Computed values

At the r²SCAN level, BSi<sub>4</sub>Ta<sub>9</sub> (space group Fmmm) shows a volume of 15.4 Å³/atom.
At the r²SCAN level, O<sub>6</sub>Ta<sub>2</sub>V (space group Pnnm) shows a volume of 11.6 Å³/atom. As measured, O6Ta2V (P42/mnm) has a volume of 11.05 Å³/atom (diffraction).
At the PBE level, Cs<sub>2</sub>PtS<sub>2</sub> (space group Immm) shows a volume of 29.9 Å³/atom.
At the r2SCAN+U+rVV10 level, Ba<sub>4</sub>C<sub>2</sub>CrMnO<sub>10</sub> (space group C2) shows a volume of 14.5 Å³/atom.